We ran r2SCAN meta-GGA on orthorhombic FeVO$_{4}$ (Cmcm) (remark: not the ground state) and found that its volume is 11.9 Å³ per atom. As measured, FeVO4 (Cmcm) has a volume of 11.86 Å³/atom (diffraction).
When a neutral arsenic self-interstitial in tetragonal In$_{3}$PAs$_{2}$ (I-4m2) (under -1.5% of biaxial strain in the (001) plane, 30-atom cell) is calculated with DFT (PBE) (remark: doubtful: the moment doesn't fit the electron count, so bands are partly filled on this k-mesh), the net spin magnetic moment per cell is 0.750 Bohr magnetons and the max. atomic spin moment m$_{s}$ is 0.126 Bohr magnetons.
When a two-dimensional crystal of V$_{2}$TaNbAs$_{4}$Br$_{4}$ is calculated with HSE06 hybrid DFT, the total magnetic moment per atom is 0.33 μ_B/atom.
When the (001) fcc Cu surface (10.7 Å film) is calculated with DFT-LDA (remark: doubtful), the average DOS within approximately ±0.2 eV of the Fermi level is 0.321 states/eV per atom.
We ran MACE-MPA-0 (machine-learned potential) on monoclinic Ga$_{4}$P$_{2}$NAs (Pm) and found that its volume is 18.9 Å³ per atom.
When a neutral Hg vacancy (site 4 of 4) in Hg2ZnTe3 (P1) (24-atom cell, from the pure elements) is calculated with r2SCAN+SOC (remark: doubtful: it includes the strain energy of another functional's geometry), the formation energy is 1.41 eV.
When Ti2ZrNbO8 (C222) is calculated with DFT (PBE), the average DOS within approximately ±0.4 eV of the Fermi level is 0.351 states/eV per atom, the spin polarization ratio near the Fermi energy is 39.80 % and the max. atomic spin moment m$_{s}$ is 0.239 Bohr magnetons.
When tetragonal Ag$_{2}$BrCl (P4/mmm) is calculated with GFN1-xTB (tight binding), the bulk elastic modulus is 56 GPa.
We ran DFT (PBEsol) on a neutral vacant carbon site in Cr$_{2}$GaC MAX phase (32-atom cell) and found that its average DOS within approximately ±0.4 eV of the Fermi level is 0.809 states/eV per atom.
When a neutral Si vacancy in SiC7 (P-42m) (under -1% of biaxial strain in the (001) plane, 32-atom cell) is calculated with DFT (PBE), the net spin magnetic moment per cell is 2 Bohr magnetons and the max. atomic spin moment m$_{s}$ is 0.264 Bohr magnetons.
When the (100) orthorhombic Ag$_{3}$Sn surface (7.3 Å film) is calculated with r2SCAN+rVV10, the work function Φ is 4.49 eV.
We ran DFT (PBEsol) on the (110) monoclinic ZrTiO$_{4}$ surface (C2/m) (3.6 Å film) and found that its average nearest-neighbor distance ⟨d$_{NN}$⟩ is 1.876 Å, its distance between the top and bottom atomic planes of the slab is 2.474 Å and its shortest nearest-neighbor distance is 1.761 Å.
We ran DFT (PBEsol) on monoclinic LaYTaNbO$_{8}$ (C2) and found that its volume is 12.8 Å³ per atom.
When tetragonal BaAgNiP$_{2}$ (I-4m2) is calculated with DFT-LDA, the C33 is 58.30 GPa and the C44 is 53.38 GPa.
When As substituting for Se (next to 1 Hf and 2 Ti) in HfTiS2Se2 (Pm) (1 in 8) is calculated with PBE+D3(BJ), the average DOS within approximately ±0.4 eV of the Fermi level is 0.233 states/eV per atom.
We ran CHGNet 0.3.0 (machine-learned potential) on CaV2O6 (C2/m) and found that its volume is 16.0 Å³ per atom.
We ran r2SCAN+rVV10 on rhombohedral Ti$_{5}$C$_{2}$N$_{3}$ (R-3m) and found that its average DOS within approximately ±0.4 eV of the Fermi level is 0.320 states/eV per atom.
We ran r2SCAN meta-GGA on the (11-20) rhombohedral ErTlSeTe surface (R3m) (4.3 Å film) and found that its total magnetic moment per atom is 0.75 μ_B/atom.
We ran DFT (PBE) on Sc2Ge4TaNbO16 (C2) (remark: doubtful: it includes the strain energy of another functional's geometry) and found that its energy relative to the composition-weighted average of ScGe$_{2}$NbO$_{8}$ and ScGe$_{2}$TaO$_{8}$ in their I-4 forms is -0.017 meV/atom.
When the neutral fluorine interstitial in cubic Cu$_{3}$N (Pm-3m) (32-atom cell, Cu-rich) is calculated with SevenNet-l3i5 (machine-learned potential), the formation energy is -2.08 eV.
When a neutral vacant germanium site in cubic Si$_{4}$Ge$_{3}$C (P-43m) (32-atom cell, from the pure elements) is calculated with SCAN (remark: doubtful: it includes the strain energy of another functional's geometry), the formation energy is 2.64 eV.
When the (11-20) rhombohedral Ga$_{2}$Al$_{3}$Sb$_{4}$As surface (R3m) (8.7 Å film) is calculated with PET-MAD-S 1.6 (machine-learned potential), the surface energy per unit area is 0.62 J/m2.
When Ge substituting for As (site 4 of 4) in GaAl4As4Sb (Cm) (1 in 12) is calculated with DFT-LDA (remark: doubtful: it includes the strain energy of another functional's geometry), the substitutional energy is 1.49 eV.
We ran MACE-MPA-0 (machine-learned potential) on a neutral Cl-site vacancy in antifluorite potassium chloroplatinate (relative to the pure elements, supercell of 36 atoms) and found that its formation energy is 1.63 eV.
We ran DFT (PBE) on the (100) surface of Y3Al2 (P42/mnm) (8.2 Å film) and found that its work function Φ is 3.25 eV.
We ran HSE06 hybrid DFT on a neutral vacant phosphorus site (site 3 of 7) in monoclinic GaAl$_{6}$P$_{7}$ (Cm) (42-atom cell) and found that its calculated max. energy gap near E$_{F}$ is 0.818 eV and its calculated HOMO-LUMO energy gap ΔE$_{HL}$ is 0.000 eV.
When the (100) tetragonal SrLaGaO$_{4}$ surface (I4mm) (7.7 Å film) is calculated with DFT (PBEsol), the average nearest-neighbor distance ⟨d$_{NN}$⟩ is 2.109 Å, the distance between the top and bottom atomic planes of the slab is 6.233 Å and the shortest nearest-neighbor distance is 1.924 Å.
When a germanium-for-boron substitution in a sheet of BAs (1 in 16) is calculated with HSEsol (remark: doubtful: the step to a band edge, which was taken from another method's bands, may not hold here), the calculated max. energy gap near E$_{F}$ is 0.878 eV and the calculated HOMO-LUMO energy gap ΔE$_{HL}$ is 0.605 eV.
We ran LAK on Al4SbAs3 (P-43m) and found that its electron effective mass m* is 0.21 m0.
When the (010) surface of SnGeSb2Te5 (Cm) (6.2 Å film) is calculated with r2SCAN meta-GGA, the calculated energy gap is 0.98 eV.
We ran PBE+D4 on the (110) beta-cristobalite SiO$_{2}$ surface (I-42d) (7.1 Å film) and found that its electron affinity (EA) is 4.02 eV. Experimentally, SiO2 (phase not stated) has an electron affinity of 0.9 eV.
When rock-salt ScN (Fm-3m) is calculated with PET-OMAD-S (machine-learned potential), the volume is 11.1 Å³ per atom. In the lab, ScN (Fm-3m) shows a volume of 10.94 Å³/atom (diffraction).